DFT results

AuAgNi6In4 [P3m1]; DFT-r2SCAN; mass density 10.30 g/cm^3; average distance from each atom to its closest neighbor 2.559 Å; lattice parameter a 4.320 Å; cell parameter along the c axis 11.13 Å; Ni-site bond distance averaged over the first neighbor shell 2.807 Å
CaAgGa3 [I-4m2]; DFT-PBEsol; D(E) averaged from about 0.2 eV below to about 0.2 eV above E_F 0.344 states/eV per atom; Hill-averaged shear modulus G_H 27.51 GPa; aggregate Young's modulus Y (VRH) 72.53 GPa; C11 99.05 GPa; C12 32.42 GPa; C13 58.36 GPa
strontium ruthenium zirconium oxide (Sr2RuZrO6) [P4/mmm, tetragonal]; SevenNet-l3i5 (machine-learned potential) (remark: without LO-TO splitting); highest-frequency Γ mode without LO–TO splitting 766 cm^-1
strontium tin lead oxide (Sr8SnPbO12) [R-3, rhombohedral], +1% uniaxial strain along [11-20]; DFT-r2SCAN; 50th-percentile optical transition energy 8.663 eV; E(ε) − E(0) 0.445 meV/atom; longitudinal stress in uniaxial tension (+) or compression (−) 1.020 GPa
Cu-Co-Al compound CuCo3Al2 [P4/mmm, tetragonal]; BLYP; magnetization M 0.17 μB/atom
Ga4Al3Sb4As3 [Imm2, orthorhombic]; DFT-r2SCAN; mass density 4.817 g/cm^3; average distance from each atom to its closest neighbor 2.561 Å; lattice parameter a 4.218 Å; cell length b 4.221 Å; cell parameter along the c axis 41.50 Å; ⟨d_NN⟩ (Sb site, 4-fold coordination) 2.635 Å
NbW2Ge2Si4 [Fmm2]; PET-OMat-S (machine-learned potential); bulk modulus K 183 GPa
hafnium zirconium vanadium germanide (HfZrV6Ge4) [Amm2, orthorhombic], +1.2% biaxial strain in the (001) plane; HISS; calculated E_g 0.00 eV
SrMgLi2Ga2 [P-3m1]; PET-OMat-S (machine-learned potential); average volume per atom 22.7 Å^3/atom
InAl4AsPSb3 [P1, triclinic], P1 order with 80% unlike pairs; DFT-r2SCAN; formation energy from the elements -0.36 eV/atom
WCl6 (tungsten hexachloride) [R-3, rhombohedral], at 6 GPa; HSE06+D3; average volume per atom 20.9 Å^3/atom [lab value: WCl6 (R-3) at ambient pressure: volume = 25.50 Å³/atom (diffraction)]
In5AlP6 [Pm], +2.25% biaxial strain in the (010) plane; DFT-HSE06; average electron effective mass 0.10 m₀
Mn2FeCoP4 [I-4]; BEEF-vdW; D(E) averaged from about 0.2 eV below to about 0.2 eV above E_F 0.802 states/eV per atom; spin polarization near E_F -29.66 %; highest spin magnetic moment among all atomic sites 1.585 μ_B
Ag2B2S2TeSe [C2]; r2SCAN+SOC; formation energy from the elements -0.16 eV/atom
Li2SiWO6 [R3]; DFT-r2SCAN; C33 143.1 GPa; C44 25.25 GPa; Voigt-Reuss-Hill Poisson ratio ν_VRH 0.291; v_L (polycrystal) 5.720 km s⁻¹; speed of sound (shear waves, polycrystal) 3.106 km s⁻¹; Θ_D (elastic) 484.2 K
W4Ru2CoCu [Amm2]; DFT-r2SCAN; lattice parameter a 2.749 Å; cell length b 5.396 Å; cell parameter along the c axis 15.24 Å; mass density 15.58 g/cm^3; average distance from each atom to its closest neighbor 2.675 Å; shortest Ru–X distance (X in the first shell) 2.683 Å